Computed values

DFT-HSE06 gives ScVO3 (scandium vanadium oxide) (No. 161) a largest on-site spin moment of 1.649 Bohr magnetons and an enthalpy of mixing ΔH_mix from the R-3c end members V2O3 and Sc2O3 of 4.299 meV atom⁻¹.
TASK predicts that MgCr2SnO6 (magnesium chromium tin oxide) (No. 146) (fixed MnCr2SnO6 cell) has a largest on-site spin moment of 3.112 Bohr magnetons.
LAK gives La2Mn2O3Se2 (No. 139) a largest on-site spin moment of 4.380 Bohr magnetons. Experiment gives it an ordered moment of 4.147 μB (for Mn, 6 K, neutron powder diffraction).
DFT-r2SCAN gives chalcopyrite AgFeSe2 (No. 122) a largest on-site spin moment of 3.518 Bohr magnetons.
DFT-HSE06 predicts that thortveitite-type As2Co2O7 (P = 10 GPa) has a largest on-site spin moment of 2.696 Bohr magnetons.
DFT-r2SCAN gives C2MgMnO6 (No. 148) (-1.5% (10-10) biaxial strain) a largest on-site spin moment of 4.429 Bohr magnetons, an E(ε) − E(0) of 2.873 meV atom⁻¹ and an average in-plane stress (tensile positive) of -3.210 GPa.
HSEsol gives Cl4Fr2I2Mn (No. 139) (-1% (001) biaxial strain) a largest on-site spin moment of 3.388 Bohr magnetons, an E(ε) − E(0) of 0.280 meV atom⁻¹ and an average in-plane stress (tensile positive) of 0.170 GPa.
B1WC predicts that Fr2MoAgI6 (francium molybdenum silver iodide) (No. 225) has a largest on-site spin moment of 2.508 Bohr magnetons.
AM05 predicts that A15 V3Ga (Pm-3n) (on the lattice of V3Al) (remark: doubtful) has a largest on-site spin moment of 0.118 Bohr magnetons.
AM05 predicts that intermetallic VSn3 (No. 139) (remark: doubtful: differences from other cells or methods may come from unequal k-meshes, smearings or other settings) has a largest on-site spin moment of 2.481 Bohr magnetons.
DFT-HSE06 gives MgRuSn2O6 (magnesium ruthenium tin oxide) (No. 12) a largest on-site spin moment of 0.855 Bohr magnetons.
r2SCAN-L gives ScCo (Pm-3m) a largest on-site spin moment of 0.725 Bohr magnetons.
optB88-vdW+U predicts that TiCrSn2O8 (Immm) has a largest on-site spin moment of 2.095 Bohr magnetons.
GAM predicts that CdI2-type I2V (-3% [1-100] uniaxial strain) has a largest on-site spin moment of 2.798 Bohr magnetons.
r2SCAN+D3(BJ) predicts that Li3RhO4 (Cmmm) (+2% biaxial strain in the (010) plane) has a largest on-site spin moment of 0.933 Bohr magnetons, an E(ε) − E(0) of 4.015 meV atom⁻¹ and an average in-plane stress (tensile positive) of 3.586 GPa.
DFT-HSE06 gives Rb2V2Br5Cl (Amm2) (remark: not the ground state) a largest on-site spin moment of 2.508 Bohr magnetons.